Simulation summary

[r2SCAN+D3(BJ)-ATM] Sc6O5 [C2/m], substitutional N on the O site (N_O) (site 3 of 3), on 1 of 15 sublattice sites (remark: doubtful: it includes the strain energy of another functional's geometry): ΔE_sub = 1.54 eV
[AM05] monoclinic AlNbO4 [C2/m] (remark: doubtful: it includes the strain energy of another functional's geometry): heat of formation = -2.92 eV atom⁻¹
[GGA-PBEsol] Pd5In2Ge [Pbam], substitutional Zn on the In site (Zn_In), on 1 of 8 sublattice sites: DOS near EF (about ±0.4 eV) = 0.373 states/eV per atom
[PET-OMat-S (machine-learned potential)] Nb2Ir2In [P4/mbm], (100) face, film 3.8 angstroms in thickness: surface energy γ = 1.78 J/m²
[HSE] Y3ZnN [Pnma] (remark: doubtful: the average over energy may be far from the value at the Fermi level itself, and can even change the other way): DOS near EF (about ±0.4 eV) = 0.198 states/eV per atom
[GGA-PBEsol] MnFeZnAl [Pmmm]: magnetic moment per atom = 1.12 μB per atom
[r²SCAN] MgV2O4 [I4_1/amd], substitutional Pt on the vanadium site (Pt_V), on 1 of 8 sublattice sites: DOS near EF (about ±0.4 eV) = 0.279 states/eV per atom, degree of spin polarisation around EF = 44.65 %, M_tot per cell = 3 Bohr magnetons, max. atomic spin moment ms = 1.722 Bohr magnetons
[BLYP] IrPtSi4 [Fddd]: DOS near EF (about ±0.4 eV) = 0.216 states/eV per atom
[r²SCAN] orthorhombic PtSi, substitutional Al on the Pt site (Al_Pt), on 1 of 16 sublattice sites (remark: doubtful: the k-mesh, or the interpolation on it, may be too coarse): lattice parameter along the a axis = 5.593 angstrom, b lattice parameter = 3.626 angstrom, unit-cell edge length c = 5.960 angstrom
[PET-OMat-S (machine-learned potential)] VFe4AlSi2 [R-3m]: atomic volume = 11.0 A^3/atom
[HSE06+D3] Pd2S3 [Pmmn]: theoretical minimum vertical band gap = 1.317 eV
[HSE] SrTl3, (111)-oriented film, thickness of about 8 Å, with substitution of the outermost Sr by La (remark: doubtful: the k-mesh, or the interpolation on it, may be too coarse): DOS near EF (about ±0.2 eV) = 0.543 states/eV per atom
[r2SCAN+rVV10] WSnS4 [Cm], Ta substituting for W, 1 in 6: lattice parameter along the a axis = 12.15 angstrom, b lattice parameter = 3.383 angstrom, unit-cell edge length c = 6.248 angstrom, ⟨dNN⟩ (dopant site, 6-fold coordination) = 2.481 angstrom, per-atom volume change ΔV/V0 = 0.658 %
[DD-r2SCANH] alpha-V2O5 [Pmmn], substitutional Bi on the vanadium site (Bi_V), on 1 of 8 sublattice sites: theoretical largest gap near EF = 3.272 eV, theoretical energy of the lowest unoccupied state relative to the highest occupied state = 3.272 eV [experiment: undoped V2O5 (orthorhombic alpha-V2O5, Pmmn): optical gap = 2.47 eV (powder, UV-Vis absorption)]
[r2SCAN+D3(BJ)] Ga2Al2TeSe3 [P3m1], neutral Al-site vacancy (V_Al) (site 2 of 4), 48-atom simulation cell: theoretical largest gap near EF = 0.636 eV, theoretical energy of the lowest unoccupied state relative to the highest occupied state = 0.000 eV
[r2SCAN+D3(BJ)] Cs2Y2S3Te [P3m1], (11-20) face, film 10.3 angstroms in thickness (remark: doubtful: it includes the strain energy of another functional's geometry): surface energy γ = 0.61 J/m²
[HSE06@PBE] wurtzite AlAs, (11-20) face, film 10.0 angstroms in thickness: theoretical bandgap = 2.29 eV [experiment: bulk AlAs (F-43m): band gap = 2.16 eV (298 K)]
[HSE] V8Rh [I4/mmm]: DOS near EF (about ±0.4 eV) = 0.887 states/eV per atom
[optPBE-vdW] RaThN2 [P6_3/mmc], neutral N-site vacancy (V_N), 32-atom simulation cell (remark: doubtful): M_tot per cell = 0.287 Bohr magnetons, max. atomic spin moment ms = 0.024 Bohr magnetons
[EAM (force field)] NiPt5Al2 [I4/mmm] (remark: doubtful: the cell and its end members may not have kept one structure): enthalpy of mixing ΔH_mix from the Pm-3m end members Ni3Al and Pt3Al = -41.48 meV atom⁻¹
[r2SCAN+SOC] TiHf4NbC6 [P3m1], neutral Nb-on-Ti antisite, 48-atom cell, from the pure elements (remark: doubtful: it includes the strain energy of another functional's geometry): formation energy = 0.20 eV
[r²SCAN] LaScFe2O6 [R3], neutral La-site vacancy (V_La), 40-atom simulation cell: mean outward relaxation of the nearest neighbours around the defect = 0.130 angstrom, largest displacement magnitude among host-lattice atoms = 0.229 angstrom
[HSE] HfZr2CrN4 [I-4m2], neutral Zr-on-Hf antisite defect (Zr_Hf), relative to the pure elements, supercell of 32 atoms (remark: doubtful: it includes the strain energy of another functional's geometry): formation energy = -0.07 eV
[HSE] Mg3RhCu2 [P4/mmm], (110) face, film 8.9 angstroms in thickness: theoretical bandgap = 0.00 eV
[r2SCAN+SOC] Sc2Pd8Te [P4/mmm], neutral interstitial H (H_i), relative to the pure elements, supercell of 33 atoms (remark: doubtful: it includes the strain energy of another functional's geometry): formation energy = 0.13 eV
[HSE] In3AlAs2Sb2 [Pmm2], neutral Al-site vacancy (V_Al), relative to the pure elements, supercell of 32 atoms (remark: doubtful: it includes the strain energy of another functional's geometry): formation energy = 3.56 eV
[DFT-LDA] Sc2HfIn [P4/mmm], (110) surface, 6.9 Å film: DOS near EF (about ±0.2 eV) = 1.254 states/eV per atom
[r²SCAN] Sr3CaPd2Ni2As8 [Cm]: theoretical bandgap = 0.00 eV
[LDA+U] Ba2CaPbTi4O12 [Fmm2]: reciprocal of the direction-averaged inverse hole effective mass = 1.327 m0
[r2SCAN+rVV10] CsFeGaF6 [P312], neutral Ga self-interstitial (Ga_i), relative to the pure elements, supercell of 27 atoms (remark: doubtful: it includes the strain energy of another functional's geometry): formation energy = 3.16 eV
[MS-B86bl] YSi3 [I4/mmm], Mo substituting for Y (site 2 of 2), 25% Mo: DOS near EF (about ±0.4 eV) = 0.384 states/eV per atom
[optB88-vdW] LaBiO3 [R-3], neutral Bi-on-La antisite, 30-atom cell, from the pure elements (remark: doubtful: it includes the strain energy of another functional's geometry): formation energy = 5.90 eV